First-principles data

HSE06 run on BaSr2Zn3O6 (C2) finished: volumetric mass density = 5.304 g/cm3, average nearest-neighbor distance ⟨d_NN⟩ = 2.076 Å, cell length a = 10.03 Å, lattice parameter b = 5.708 Å, c-axis length = 6.613 Å, β angle of the conventional unit cell = 90.78 °
r2SCAN run on ZrPt8 (#139) finished: volumetric mass density = 19.39 g/cm3, average nearest-neighbor distance ⟨d_NN⟩ = 2.795 Å, cell length a = 8.442 Å, c-axis length = 3.970 Å, ⟨d⟩ from the Zr site to its 12 NNs = 2.799 Å; vs experimental value: a = 8.411, c = 3.96 Å (polycrystal, X-ray diffraction at room temperature)
PBEsol run on W2Hf3C2N3 (#160) finished: volumetric mass density = 14.48 g/cm3, average nearest-neighbor distance ⟨d_NN⟩ = 2.204 Å, cell length a = 3.194 Å, c-axis length = 37.74 Å, ⟨d⟩ from the W site to its 6 NNs = 2.189 Å
r2SCAN run on Ni4SiGe (Pmn21) finished: volumetric mass density = 8.338 g/cm3, average nearest-neighbor distance ⟨d_NN⟩ = 2.321 Å, cell length a = 3.727 Å, lattice parameter b = 5.064 Å, c-axis length = 7.080 Å, ⟨d⟩ from the Ni site to its 13 NNs = 2.563 Å
HSE06 run on TaRb2SBr5 (#107) finished: volumetric mass density = 4.247 g/cm3, average nearest-neighbor distance ⟨d_NN⟩ = 2.761 Å, cell length a = 7.460 Å, c-axis length = 11.01 Å, ⟨d⟩ from the Rb site to its 12 NNs = 3.789 Å
r2SCAN+D3(BJ) run on C7H3F2Sb (#11) finished: volumetric mass density = 2.472 g/cm3, average nearest-neighbor distance ⟨d_NN⟩ = 1.292 Å, cell length a = 3.387 Å, lattice parameter b = 7.411 Å, c-axis length = 13.29 Å, β angle of the conventional unit cell = 96.01 °
r2SCAN run on InAu5F8 (#166) finished: volumetric mass density = 9.335 g/cm3, average nearest-neighbor distance ⟨d_NN⟩ = 2.156 Å, c-axis length = 22.25 Å, first-shell ⟨d⟩ at the Au site = 2.535 Å
r2SCAN run on Sc4Sb2PTe (P4/mmm) finished: volumetric mass density = 5.077 g/cm3, average nearest-neighbor distance ⟨d_NN⟩ = 2.875 Å, cell length a = 5.751 Å, c-axis length = 5.755 Å, ⟨d⟩ from the Te site to its 6 NNs = 2.876 Å
r2SCAN run on VMoB3 (Amm2), Amm2 order with 56% unlike pairs finished: volumetric mass density = 6.768 g/cm3, average nearest-neighbor distance ⟨d_NN⟩ = 1.970 Å
r2SCAN run on RhCoCl6 (#148) finished: volumetric mass density = 3.833 g/cm3, average nearest-neighbor distance ⟨d_NN⟩ = 2.346 Å, cell length a = 5.944 Å, c-axis length = 15.91 Å, ⟨d⟩ from the Cl site to its 2 NNs = 2.366 Å
r2SCAN run on CdAg2GeSeTe3 (#39), ordering with Cm symmetry, 42% of pairs unlike finished: volumetric mass density = 5.830 g/cm3, average nearest-neighbor distance ⟨d_NN⟩ = 2.600 Å, cell length a = 8.796 Å, lattice parameter b = 8.908 Å, c-axis length = 12.54 Å
r2SCAN run on Pd3CoGeSi3 (#6) finished: volumetric mass density = 7.788 g/cm3, average nearest-neighbor distance ⟨d_NN⟩ = 2.374 Å, cell length a = 5.509 Å, lattice parameter b = 3.390 Å, c-axis length = 6.110 Å, β angle of the conventional unit cell = 90.13 °
HSE06 run on AlCuS2 (R-3m) finished: volumetric mass density = 3.454 g/cm3, average nearest-neighbor distance ⟨d_NN⟩ = 2.216 Å, cell length a = 3.539 Å, c-axis length = 20.56 Å, ⟨d⟩ from the Al site to its 6 NNs = 2.409 Å; vs experimental value: AlCuS2 (chalcopyrite, I-42d): density = 3.47 g/cm³
HSE06 run on Rb4F3Br (#47) finished: volumetric mass density = 3.486 g/cm3, average nearest-neighbor distance ⟨d_NN⟩ = 2.905 Å, cell length a = 4.188 Å, lattice parameter b = 6.293 Å, c-axis length = 8.655 Å, first-shell ⟨d⟩ at the Rb site = 2.983 Å
PBEsol run on TaRuCoGa (P-43m) finished: volumetric mass density = 12.57 g/cm3, average nearest-neighbor distance ⟨d_NN⟩ = 2.566 Å, cell length a = 6.009 Å
r2SCAN run on SnMgCu2S3Se (#9) finished: volumetric mass density = 4.554 g/cm3, average nearest-neighbor distance ⟨d_NN⟩ = 2.336 Å, cell length a = 9.801 Å, lattice parameter b = 8.425 Å, c-axis length = 7.873 Å, β angle of the conventional unit cell = 92.67 °